DFT results

Within DD-RSH-CAM, Al2Hf2O7 [#12] is found to have a theoretical band gap of 7.04 eV.
Within DFT (PBEsol), CaCoSb2 [P4/nmm] is found to have a volume of 22.3 Å³/atom.
AsBiMg2O6 [#146] (with the lattice vectors of Mg2ScBiO6) was studied in DFT (r2SCAN), where its elastic Debye temperature equals 485.0 K.
Within SevenNet-l3i5 (machine-learned potential), C5CrNbSi3 [#156] is found to have a bulk modulus of 178 GPa.
CrOF2 [P4/mmm] was studied in DFT-LDA (remark: not the ground state), where its elastic constant C12 equals 14.63 GPa, its elastic constant C13 equals 30.11 GPa, its elastic constant C33 equals 590.7 GPa, its elastic constant C44 equals 52.77 GPa, its largest spin moment on one atom equals 1.786 μB and its Poisson's ratio (Hill average) equals 0.275.
Zn3STe2 [P3m1] was studied in hybrid DFT (HSE06), where its theoretical band gap equals 1.21 eV.
CaLa3Te4 [#65] was studied in PET-MAD-S 1.6 (machine-learned potential), where its shear modulus (Hill average) equals 14.15 GPa, its Young's modulus (Hill average) equals 38.80 GPa, its Poisson's ratio (Hill average) equals 0.371, its longitudinal speed of sound in a polycrystal equals 3.382 km/s, its transverse speed of sound in a polycrystal equals 1.533 km/s and its elastic Debye temperature equals 159.9 K.
C15 Co2Nb [#227] (uniaxially strained by -3% along [001]) was studied in DFT (r2SCAN) (remark: doubtful: the average over energy may be far from the value at the Fermi level itself, and can even change the other way), where its density of states within about 0.2 eV of the Fermi level equals 1.459 states/eV per atom.
CoGe3Mn3Mo [#182] was studied in DFT (PBEsol), where its formation energy equals -0.05 eV/atom.
alpha′-Ag3In was studied in SevenNet-l3i5 (machine-learned potential), where its volume equals 19.1 Å³/atom. Experimentally, it has a volume of 17.79 Å³/atom (diffraction).
Within DFT (PBEsol), YScInN3 [Imm2] (+0.75% uniaxial strain along [001]) is found to have a lattice constant a of 3.307 Å, a lattice constant b of 4.682 Å, a lattice constant c of 9.897 Å, a density of 6.300 g/cm³, a mean distance to the nearest neighbour of 2.290 Å and a shortest distance from Sc to its first shell of neighbours of 2.249 Å.
Ba2Cu2AsSbF2 [P4mm] was studied in DFT (PBEsol), where its density of states within about 0.2 eV of the Fermi level equals 0.348 states/eV per atom.